Simulation summary

A Pb(Tl) center (site 2 of 2) in Tl4TiSnF12 in P-3m1, no. 164 (1 of 8 replaced) was studied in optB88-vdW, where its calculated max. energy gap near E_F equals 2.584 eV and its calculated HOMO-LUMO energy gap ΔE_HL equals 0.150 eV.
Ba substituting for Th in ThOs2B2 in Fddd (1 in 6) was studied in r2SCAN, where its substitution energy equals 2.04 eV.
Ti3Hf2C2N3 in R3m was studied in PW91, where its mean density of states in a window of roughly ±0.4 eV centred on E_F equals 0.308 states/eV per atom.
Within WC, ordered In0.25Ga0.75Sb0.75As0.25 in Amm2, no. 38 (remark: doubtful: it includes the strain energy of another functional's geometry) is found to have a mixing enthalpy with respect to Amm2 InGa3Sb4 and Amm2 InGa3As4 of 0.173 meV/atom.
Within HSE06@PBE, ferroelectric NaNO2(100) surface (7.1 Å slab) is found to have a calculated bandgap of 4.41 eV. Experimentally, bulk NaNO2 (Imm2) has an optical gap of 3.22 eV (77 K, optical absorption onset).
Ca2SbBr(11-20) surface in P-6m2, no. 187 (7.9 Å slab) was studied in AM05, where its surface energy σ equals 0.32 J m-2.
Within r2SCAN+D3(BJ), a Mo(i)⁰ center in ordered Mo0.75W0.25S2 in Imm2, no. 44 (24-atom supercell) (remark: doubtful: the cells may differ in a second way, such as a distortion that only some of them made, so their differences needn't come from the stated change) is found to have a displacement d_max of the most displaced host atom of 0.948 Å.
Within r2SCAN+D3(BJ), a sheet of CdCl2 in R-3m (2 layers) is found to have an energy of cleavage of 0.20 J m-2.